| formula | space group | system | theory | remark | result | experiment |
|---|---|---|---|---|---|---|
| NiTeSe (11-20) | P3m1, no. 156 | 3.7 Å slab | GGA-PBEsol | - | ionisation energy 4.37 eV | - |
| Cu3In2AlO6 | - | (100) film, ~14 Å thick, indexed on the ordered crystal's axes | GGA-PBEsol | - | ionisation energy 5.74 eV | - |
| Pt2Mo-type VNi2 (001) | - | 11.3 Å slab | r²SCAN | - | mean density of states in a window of roughly ±0.2 eV centred on EF 1.159 states/eV per atom | - |
| GaSbTe3 | R3m, no. 160 | - | r²SCAN | - | mean density of states in a window of roughly ±0.2 eV centred on EF 0.266 states/eV per atom | - |
| Sb2SeTe2 | R3m, no. 160 | sheet, 2 ML | r²SCAN+D4 | - | calculated Eg (direct) 0.494 eV | bulk Sb2SeTe2 (R-3m): band gap = 0.34 eV (296 K, optical transmission) |
| FeTeSe | Pmn21, no. 31 | neutral vacancy on the iron sublattice, periodic cell with 24 atoms | GGA-PBE | - | mean radial shift ⟨Δr⟩ of the defect's first neighbours (negative if inward) 0.046 Å; maximum displacement of a host atom from its unrelaxed position 0.133 Å | - |
| LuRuB4 | Pbam | C substituting for B (site 1 of 4), 3.12% C | r²SCAN | - | cell length a 5.880 Å; cell parameter along the b axis 11.35 Å; c 3.508 Å; avg. dopant–NN distance (3 neighbors) 1.739 Å; change in cell volume per atom -0.397 % | - |
| silver fluorosulfonate | C2/m, no. 12 | sheet, 1L nanosheet | PBE+D3(BJ) | - | mean NN distance 1.613 Å; vertical distance between the top and bottom atoms 6.730 Å; cell length a 6.710 Å; cell parameter along the b axis 9.459 Å | - |
| rocksalt titanium(III) nitride (001) | Fm-3m, no. 225 | 12.8 Å slab | PBE+rVV10L | doubtful: it includes the strain energy of another functional's geometry | E_surf 1.57 J/m^2 | - |
| In5AsSb4 (100) | I-4m2, no. 119 | 4.7 Å slab | GGA-PBE | - | E_surf 0.30 J/m^2 | - |
| MoNbO4 | P-421m | - | CHGNet 0.3.0 (machine-learned potential) | doubtful: it relaxed to a cell whose proportions differ from the given one's by over 8% | average volume per atom 12.5 Å^3/atom | - |
| Sn3CGe2 | P3m1 | - | r²SCAN | - | average volume per atom 24.4 Å^3/atom | - |
| HfZr2N3 (10-10) | P-3m1, no. 164 | 8.4 Å slab | GGA-PBE | - | mean NN distance 2.157 Å; vertical distance between the film's topmost and bottommost nuclei 7.087 Å; shortest interatomic distance 2.031 Å | - |
| CdZnO2 | - | (11-20) film, ca. 8 Å thick, in the ordered crystal's own setting, outermost Cd sites occupied by Hg | HSE06@PBE | - | calculated Eg (direct) 2.307 eV | - |
| wolframite indium orthoniobate (001) | - | 5.1 Å slab | LDA | - | conduction band minimum below the vacuum level 4.64 eV | - |
| boron nitride | - | germanium replacing nitrogen in a sheet, substitution level 1/16 | PBEsol+D3(BJ) | - | conduction band minimum below the vacuum level 4.71 eV | - |
| K5NaSb2 | P3m1, no. 156 | - | PET-OMAD-S (machine-learned potential) | - | average volume per atom 39.8 Å^3/atom | - |
| ZrSn2Se6 | C2/m, no. 12 | - | rev-vdW-DF2 | - | cell length a 14.20 Å; cell parameter along the b axis 3.830 Å; c 8.923 Å; mass per unit volume 5.642 g/cm³; mean NN distance 2.716 Å; conventional unit cell angle β 103.3 ° | - |
| Ga4Te3S | P3m1, no. 156 | phosphorus replacing sulfur, substitution level 1/4 | MACE-MPA-0+D3(BJ) (machine-learned potential) | - | substitution energy E_sub 1.08 eV | - |
| BiGaO3 | R3c, no. 161 | - | GGA-PBE | - | heat of formation -1.46 eV per atom | - |
| TiPtNiAl3 (010) | Amm2, no. 38 | 5.8 Å slab | r²SCAN | - | mean density of states in a window of roughly ±0.2 eV centred on EF 0.554 states/eV per atom | - |
| CsMn2P2 | I4/mmm | (101) surface, 7.3 Å film | GGA-PBEsol | - | net magnetization 0.97 μB/atom | - |
| RuNiAl2 (110) | P4/mmm, no. 123 | 10.5 Å slab | GGA-PBEsol | - | E_surf 2.21 J/m^2 | - |
| α-cristobalite silicon(IV) oxide (100) | - | 5.0 Å slab | PBE0@PBE | - | conduction band minimum below the vacuum level 1.80 eV | SiO2 (phase not stated): electron affinity = 0.9 eV |
| stannous sulfide | - | sheet | HSE | - | conduction band minimum below the vacuum level 2.91 eV | - |
| Ga4TeSe3 | P3m1, no. 156 | chlorine replacing selenium (site 2 of 3), substitution level 1/12 | GGA-PBE | - | calculated energy of the lowest unoccupied state relative to the highest occupied state 0.000 eV | - |
| MgZn2O3 | Cmc21, no. 36 | nitrogen replacing oxygen (site 2 of 3), dopant: N, 4.17% | GGA-PBE | - | cell length a 3.304 Å; cell parameter along the b axis 17.08 Å; c 5.230 Å; avg. dopant–NN distance (4 neighbors) 2.003 Å; change in cell volume per atom 0.200 % | - |
| Sn2GeSi | P3m1, no. 156 | - | LDA | - | G_Hill 27.76 GPa; Hill-averaged Young's modulus 71.76 GPa; C11 91.76 GPa; C12 43.62 GPa; C13 31.52 GPa | - |
| Ti2Mo2CN (100) | I-4m2, no. 119 | 8.4 Å slab | vdW-DF-C09 | - | mean density of states in a window of roughly ±0.2 eV centred on EF 0.725 states/eV per atom | - |
| elemental antimony | - | (10-11) film, ~11 Å thick, outermost Sb replaced by As | GGA-PBE | - | mean NN distance 2.854 Å; vertical distance between the top and bottom atoms 8.522 Å | - |
| delta-Al3Ni2 | P-3m1, no. 164 | - | GGA-PBEsol | - | average volume per atom 13.5 Å^3/atom | - |
| ZnAsS | Pnma, no. 62 | - | SevenNet-0 (machine-learned potential) | - | average volume per atom 22.5 Å^3/atom | - |